Calculated properties

rhombohedral BaPtAl2 in R-3m, #166 by MS2 -> DOS near EF (about ±0.2 eV) 0.739 states/eV per atom, mean Fermi velocity ⟨vF⟩ 4.417 10⁵ m/s
FeGe2 in I4/mcm, +1.6% biaxial strain in the (110) plane by DFT (PBEsol) -> DOS near EF (about ±0.2 eV) 0.522 states/eV per atom, spin polarisation of the electronic states near the Fermi level -23.44 %, maximum spin magnetic moment on a single atom 1.219 μ_B, strain-induced change in total energy 6.879 meV atom⁻¹, mean biaxial stress (tension positive) 4.782 GPa; vs experimental value: unstrained FeGe2 (tetragonal Al2Cu type, I4/mcm): ordered moment = 1.2 μB (for Fe)
hcp Pb, initial structure: C2/m by HSE12s -> DOS near EF (about ±0.2 eV) 0.477 states/eV per atom, mean Fermi velocity ⟨vF⟩ 13.23 10⁵ m/s
tetragonal Nb2Ni in I4/mcm, #140, (100)-plane biaxial strain: +2.4%, cell clamped out of plane by DFT (LDA) -> DOS near EF (about ±0.2 eV) 1.257 states/eV per atom
hexagonal ZrZn3 in P63/mmc, #194 by hybrid DFT (HSE06) -> DOS near EF (about ±0.2 eV) 0.346 states/eV per atom
orthorhombic Ti2GaGe3 in Amm2, #38, biaxially strained by +0.8% in the (001) plane by r2SCAN+SOC -> DOS near EF (about ±0.2 eV) 0.313 states/eV per atom, strain-induced change in total energy 1.896 meV atom⁻¹, mean biaxial stress (tension positive) 2.313 GPa
hexagonal Ti4AuZnC2 in P-6m2, #187 by HISS (remark: doubtful: the average over energy may be far from the value at the Fermi level itself, and can even change the other way) -> DOS near EF (about ±0.2 eV) 0.444 states/eV per atom
BaAg2Al in R-3m, on the lattice of BaCu2Al by MS2 -> DOS near EF (about ±0.2 eV) 0.489 states/eV per atom, mean Fermi velocity ⟨vF⟩ 6.399 10⁵ m/s